Bi2Se3 (bismuth selenide) (space group Pnma), -4.5% biaxial strain in the (010) plane
functional: PBE+D3(BJ)
remark: doubtful
hole effective mass (harmonic mean over directions): 1.577 m₀
measured: unstrained Bi2Se3 (R-3m): hole mass 0.25 m_e (cyclotron mass, B perpendicular to c)

ordered Zr0.5Ti0.5S1.5Se0.5 (space group P3m1)
functional: r2SCAN+rVV10
remark: doubtful: the gap is so narrow that the bands may be inverted
hole effective mass (harmonic mean over directions): 0.174 m₀

TiF2Cl2 (space group Cmmm)
functional: rev-vdW-DF2
remark: doubtful
hole effective mass (harmonic mean over directions): 1.516 m₀

ordered W0.5Mo0.5Se2 (space group P-3m1), +0.5% biaxial strain in the (0001) plane
functional: PBE+D3(BJ)
hole effective mass (harmonic mean over directions): 0.896 m₀
elastic strain energy: 0.572 meV per atom
mean biaxial stress (tension positive): 1.118 GPa

CuORb (space group I4/mmm)
functional: PBEsol+U
remark: doubtful
hole effective mass (harmonic mean over directions): 4.255 m₀

Li2NbBiO6 (space group R-3)
functional: PBEsol
hole effective mass (harmonic mean over directions): 2.029 m₀

ordered In0.375Ga0.25Al0.375P (space group Cm), -1.5% biaxial strain in the (001) plane
functional: r2SCAN
hole effective mass (harmonic mean over directions): 0.288 m₀
elastic strain energy: 5.497 meV per atom
mean biaxial stress (tension positive): -2.632 GPa

KAlZr2O6 (space group Amm2)
functional: r2SCAN
remark: doubtful
hole effective mass (harmonic mean over directions): 2.607 m₀

rocksalt potassium fluoride, at 8 GPa
functional: r2SCAN
remark: doubtful
hole effective mass (harmonic mean over directions): 2.386 m₀

ordered SnHf0.5Ti0.5O3 (space group I4mm)
functional: PBEsol
hole effective mass (harmonic mean over directions): 0.465 m₀

LaO9Sb3 (space group C2221)
functional: r2SCAN
remark: doubtful
hole effective mass (harmonic mean over directions): 3.973 m₀

ordered Ga0.25Al0.75As (space group Cm)
functional: GLLB-SC
hole effective mass (harmonic mean over directions): 0.289 m₀

GeO4Ti (space group P312), on the lattice of GeSiO4
functional: LAK
hole effective mass (harmonic mean over directions): 2.514 m₀

Pb4SSe3 (space group Pmm2)
functional: vdW-DF-cx
remark: doubtful
hole effective mass (harmonic mean over directions): 0.122 m₀

Cl12InK4Ta (space group R-3m), +3% biaxial strain in the (0001) plane
functional: PBEsol
hole effective mass (harmonic mean over directions): 2.308 m₀
elastic strain energy: 2.078 meV per atom
mean biaxial stress (tension positive): 0.550 GPa

AlLu2O6Sc (space group I4/m), at 8 GPa
functional: r2SCAN
remark: doubtful
hole effective mass (harmonic mean over directions): 1.336 m₀

Cs4I12SnZr (space group R-3m), +1.5% biaxial strain in the (11-20) plane
functional: rev-vdW-DF2
hole effective mass (harmonic mean over directions): 1.024 m₀

O9Pb3SnZr2 (space group Pm)
functional: WC
remark: doubtful
hole effective mass (harmonic mean over directions): 0.773 m₀

Al2ScN3 (space group P3m1), +4.5% uniaxial strain along [1-100], other dimensions held
functional: vdW-DF2
hole effective mass (harmonic mean over directions): 2.849 m₀

wurtzite InP (space group P63mc), -1% biaxial strain in the (11-20) plane
functional: PBE+D3
hole effective mass (harmonic mean over directions): 0.164 m₀
measured: InP (P63mc): hole mass 0.81 m_e (nanostructure, along c, magneto-photoluminescence up to 29 T)

In2N4ScY (space group C2)
functional: LDA
hole effective mass (harmonic mean over directions): 0.621 m₀

TiO2 (titanium dioxide) (space group P3121), +1% uniaxial strain along [11-20]
functional: r2SCAN
remark: doubtful
hole effective mass (harmonic mean over directions): 1.704 m₀
measured: unstrained TiO2 (anatase, I41/amd): hole mass 0.8 m_e

Ba2F6Sr (space group P-3m1), +3.38% shear strain between [0001] and [11-20]
functional: PBEsol
remark: doubtful
hole effective mass (harmonic mean over directions): 5.169 m₀

ordered In0.25Ga0.75Te (space group P3m1)
functional: PBE+D3(BJ)
remark: doubtful: the gap is so narrow that the bands may be inverted
hole effective mass (harmonic mean over directions): 0.089 m₀

CdPSbSn (space group R3m)
functional: r2SCAN+D3(BJ)
remark: doubtful: the gap is so narrow that the bands may be inverted
hole effective mass (harmonic mean over directions): 0.086 m₀

HgPbSSe (space group R3m)
functional: revPBE
remark: doubtful: the gap is so narrow that the bands may be inverted
hole effective mass (harmonic mean over directions): 0.332 m₀

In6Se5S, sheet, +2% uniaxial strain along a shortest lattice vector
functional: r2SCAN
remark: doubtful
hole effective mass (harmonic mean over directions): 5.010 m₀

ordered Ge1.5Si1.5N4 (space group P-6), -1% biaxial strain in the (0001) plane
functional: PBEsol
remark: doubtful
hole effective mass (harmonic mean over directions): 1.473 m₀

S6SeZn7 (space group Imm2), -1% biaxial strain in the (001) plane
functional: mBJ
hole effective mass (harmonic mean over directions): 0.603 m₀

AgGaCl4 (silver tetrachlorogallate) (space group C2/m)
functional: PBE+D3(BJ)
hole effective mass (harmonic mean over directions): 1.496 m₀

defect stannite zinc indium selenide
functional: LDA
hole effective mass (harmonic mean over directions): 0.219 m₀

Al2LaO6Y (space group Fm-3m)
functional: PW91
hole effective mass (harmonic mean over directions): 0.805 m₀